First-principles data

tetragonal AlZr2Te2 (space group I4/mmm) / r²SCAN+rVV10 / magnetic moment 0.00 μ_B/atom
monoclinic CaYNiTaO6(010) surface (space group Pc), against: GaAs / band alignment (HSE06, as a correction to r²SCAN+U) (remark: about 0.4 eV less on a face of like energy) / Ev(GaAs) − Ev at the HSE06 level 2.37 eV
In4As3P (space group P-43m) / r²SCAN+rVV10 / energy cost of the most favourable interchange of two atoms of different species 3.01 eV
tetragonal K2BeSnSe4 (space group I-42m) / r²SCAN+rVV10 / calculated energy gap 2.13 eV
SrGdAlO4 (space group Cmcm) / r2SCAN meta-GGA / magnetic moment 0.00 μ_B/atom
tetragonal Ac3GeTe2I (space group I4_122) / HSE06 hybrid DFT / calculated energy gap 0.75 eV
rhombohedral CsYTe2 (space group R-3m) / the study of doping limits (r²SCAN+rVV10, against HSE06's band edges) / E_pin(p-type) − E_VBM -0.63 eV / n-type Fermi-level pinning position below the conduction band edge -1.03 eV
cubic La4Rh3 (space group I-43d) / r²SCAN+rVV10 / shear modulus μ 19 GPa / elastic modulus (E) 51 GPa
monoclinic Y6Ir2O (space group P2_1/c) / r2SCAN meta-GGA / formation energy per atom -1.22 eV/atom
cubic antiperovskite Ca3SbN, elements: metals / r2SCAN meta-GGA / energy cost of the most favourable interchange of two atoms of different species 8.40 eV
monoclinic Nb3Cd (space group C2/m) / r2SCAN meta-GGA / formation energy per atom 0.03 eV/atom
HoAl3 (space group P63/mmc), (30-31) surface / r2SCAN meta-GGA / work function φ 3.86 eV
tetragonal CaY14HfON15 (space group P4mm) / r²SCAN+rVV10 / formation energy per atom -2.10 eV/atom
tetragonal Rh7PdZn6Te (space group P4mm) / HSE06 hybrid DFT / calculated energy gap 0.00 eV
tetragonal Y2Bi4O8Te(001) surface (space group I4/mmm) / r²SCAN+rVV10 (remark: may be polar) / surface energy 0.79 J m⁻²
tetragonal BaLaH2OF (space group P4/nmm), barium-site potassium / derived from HSE06, and from the study of a defect (r²SCAN+rVV10, against HSE06's band edges) / energy distance of the dopant acceptor level from the valence or conduction band edge, whichever is closer 1.66 eV
orthorhombic FeNiAs2 (space group Pmma) / r2SCAN meta-GGA / volumetric mass density 7.59 g/cc / energy above the lowest-energy combination of other phases 34 meV/atom / atomisation energy per atom 3.94 eV/atom / total density of states (TDOS) at EF 0.54 per eV per atom
orthorhombic TmPdAs (space group Pnma) / r2SCAN meta-GGA / volumetric mass density 10.46 g/cc / energy above the lowest-energy combination of other phases 9 meV/atom / total density of states (TDOS) at EF 0.02 per eV per atom
rhombohedral Th3W4N12 (space group R3) / r2SCAN meta-GGA / volumetric mass density 10.55 g/cc / atomisation energy per atom 6.69 eV/atom
post-perovskite MgSiO3(132) surface / r2SCAN meta-GGA / surface energy 0.95 J m⁻²
HfZrI8 (space group P2) / HSE06 hybrid DFT / calculated energy gap 2.81 eV
orthorhombic ScGaN2 (space group Pna2_1) / DD-RSH-CAM with spin-orbit coupling / calculated energy gap 4.85 eV
trigonal TiMnAl (space group P3m1) / r2SCAN meta-GGA / formation energy per atom -0.32 eV/atom
monoclinic Ag2HgSnTe2S2 (space group C2) / HSE06 hybrid DFT / Nv*K* for holes (HSE06) 0.9 / HSE06 hole effective mass along the lightest direction 0.32 m0 / mh* in the heaviest direction (HSE06) 0.95 m0 / minimum vertical separation between the two highest valence bands near the VBM (HSE06) 0.12 eV / assured Nv*K* for holes (HSE06) 0.9 / assured valence-band density of states effective mass at the HSE06 level 0.48 m0
rhombohedral CsZr6C4Sb3 (space group R-3m) / r2SCAN meta-GGA / surface energy of the most stable facet and termination 0.12 J m⁻² / work function of the most stable termination of the lowest-energy surface 1.73 eV
tetragonal Y3O3TeI (space group P4/nmm) / G0W0 with spin-orbit coupling / calculated energy gap 2.33 eV
monoclinic Ba6Ti3Te2O18 (space group Cm) / HSE06 hybrid DFT / calculated direct gap Eg^dir 3.76 eV
triclinic WAs2O7 (space group P1) / r²SCAN+U / energy above the lowest-energy combination of other phases 83 meV/atom
SbOCl (space group Pnma) / r²SCAN+D4 / V/N 22.3 Å³ per atom [measured: SbOCl (P21/c): volume = 22.66 Å³/atom (diffraction)]
Hf6In3C4 (space group P-6m2), (0001) surface / the study of adsorption in HSE06 (starting from r²SCAN's structures) / energy of hydrogen adsorption with the Heyd–Scuseria–Ernzerhof (HSE06) functional 0.33 eV
rhombohedral Mg3B4 (space group R-3m) / revTPSS / formation energy per atom -0.12 eV/atom
orthorhombic CoOsP (space group Pnma) / r2SCAN meta-GGA / magnetic moment 0.52 μ_B/atom